Computed values

compound  space group  case  expt.  functional  remark  theoretical smallest direct gap [eV]
ordered Ge<sub>0.5</sub>Si<sub>0.5</sub>O<sub>2</sub>  Cmmm, orthorhombic  [100] axis strained uniaxially by +1%  -  HSE06@PBE  -  4.991
ordered ZnTe<sub>0.25</sub>Se<sub>0.75</sub>  P-43m, cubic  -  -  PBE  -  0.972
BiI<sub>3</sub>  -  freestanding sheet  -  PBEsol  -  2.722
B1 BaTe  -  -  -  GW (G0W0@PBE)  -  2.866
PbCdBr<sub>4</sub>  P2/m, monoclinic  -  -  GLLB-SC  -  4.584
ordered Mg<sub>0.5</sub>Zn<sub>0.5</sub>O  Pmn2<sub>1</sub>, orthorhombic  +3% [010] uniaxial strain, lateral dimensions fixed  Mg0.5Zn0.5O (alloy, P63mc): band gap = 4.5 eV (film)  PBE+D3(BJ)  -  1.742
ZnSiN<sub>2</sub>  P3m1, trigonal  [0001] axis strained uniaxially by +0.5%  -  HSE06@PBE  -  2.211
GaAl<sub>2</sub>P<sub>3</sub>  P3m1, trigonal  lattice fixed to that of GaAl<sub>2</sub>As<sub>3</sub>  -  GW (G0W0@PBE)  -  2.131
AlBNP  P-6m2, hexagonal  -  -  LDA  doubtful: the gap is so narrow that the bands may be crossed or inverted  0.417
WMoS4  P-6m2  at 1.5 GPa  WMoS4 (alloy, P63/mmc) at ambient pressure: smallest direct gap = 1.92 eV (80 K, reflectance)  rSCAN  -  1.690
Li<sub>4</sub>NCl  R-3m, rhombohedral  -  -  GW (G0W0@PBE)  -  3.292
Mg2Cd2S3Se  Cmmm  -1% biaxial strain in the (010) plane  -  RPBE  -  0.235
Sr<sub>2</sub>NBr  R-3m, rhombohedral  -  -  PW91  -  1.979
HfPtSi  F-43m  -  -  GW (G0W0@PBE)  -  2.472
TaSbO<sub>5</sub>  Cmmm, orthorhombic  at a pressure of 20 GPa  -  HSE06  -  2.643
BeCd2HgSe4  Pmm2  -  -  GLLB-SC  -  1.256